Te7Y (Pm-3m, No. 221) / DFT (r2SCAN) / cell volume per atom: 32.8 Å³ per atom
H4Li3Pt3 (Pmmm, No. 47) / DFT-PBEsol / cell volume per atom: 9.1 Å³ per atom
Cl2NbO2Rb (Amm2, No. 38) / DFT (r2SCAN) / cell volume per atom: 22.0 Å³ per atom
Au4Cs (P63/mmc, No. 194) / r²SCAN+rVV10 / cell volume per atom: 33.0 Å³ per atom
Au3Bi2Sb2Y3 (I213, No. 199) / DFT (r2SCAN) / cell volume per atom: 25.1 Å³ per atom
LiLaSn2 (Cmcm) / DFT (r2SCAN) / cell volume per atom: 25.3 Å³ per atom
Al3N5ZnZr (R3m, No. 160) / r²SCAN+rVV10 / cell volume per atom: 11.1 Å³ per atom
NaN3 (R-3m) / DFT (r2SCAN) / cell volume per atom: 14.3 Å³ per atom
BaTaNbO6 (P-3) / DFT-PBEsol / cell volume per atom: 15.4 Å³ per atom
Sr2SnGeO6 (I4/m) / DFT (r2SCAN) / cell volume per atom: 12.1 Å³ per atom
Li2PtTe (P63/mmc, No. 194) / r²SCAN+rVV10 / cell volume per atom: 18.4 Å³ per atom
Cd2CuMg2P3 (Imm2, No. 44) / DFT (r2SCAN) / cell volume per atom: 20.4 Å³ per atom
Al3Pt2Ti (Pn-3m, No. 224) / DFT (r2SCAN) / cell volume per atom: 17.6 Å³ per atom
Cs2NaSc3Hf2S10 (Cm) / r²SCAN+rVV10 / cell volume per atom: 26.7 Å³ per atom
Ti3TlN (Pm-3m) / r²SCAN+rVV10 / cell volume per atom: 14.8 Å³ per atom
TlInF6 (R-3) / r²SCAN+rVV10 / cell volume per atom: 14.4 Å³ per atom
Ba3MnN3 (P63/m) / r²SCAN+rVV10 / cell volume per atom: 22.2 Å³ per atom
LaZn2Zr (P4/mmm, No. 123) / DFT (r2SCAN) / cell volume per atom: 21.9 Å³ per atom
AlLiS2 (Pna21, No. 33) / r²SCAN+rVV10 / cell volume per atom: 19.6 Å³ per atom
CsSnF3 (R3m) / DFT (r2SCAN) / cell volume per atom: 22.8 Å³ per atom [expt.: CsSnF3 (P21/c): volume = 22.72 Å³/atom (296 K, diffraction)]
Cd2LuMg (Fm-3m, No. 225) / DFT (r2SCAN) / cell volume per atom: 22.1 Å³ per atom
Ru2BeO (P3m1) / DFT (r2SCAN) / cell volume per atom: 10.3 Å³ per atom
Tl3SbS3 (R3m) / DFT (r2SCAN) / cell volume per atom: 29.0 Å³ per atom
CuInSnTe4 (I-4, No. 82) / r²SCAN+rVV10 / cell volume per atom: 32.3 Å³ per atom
Lu2CBr2 (R-3m) / r²SCAN+D4 / cell volume per atom: 22.3 Å³ per atom
As2ScY (R-3m, No. 166) / DFT (r2SCAN) / cell volume per atom: 22.6 Å³ per atom
Cs2KRhCl6 (Fm-3m) / r²SCAN+rVV10 / cell volume per atom: 29.2 Å³ per atom
TaSeS (P3m1) / optB86b-vdW / cell volume per atom: 20.4 Å³ per atom
CdHgRh (P4/mmm, No. 123) / DFT (r2SCAN) / cell volume per atom: 21.0 Å³ per atom
CaAg2As2 (I4/mmm) / DFT (r2SCAN) / cell volume per atom: 21.2 Å³ per atom
YAgMgS3 (P3m1) / DFT-PBEsol / cell volume per atom: 22.4 Å³ per atom
BaInTe3Y (Imm2, No. 44) / DFT-PBE / cell volume per atom: 37.5 Å³ per atom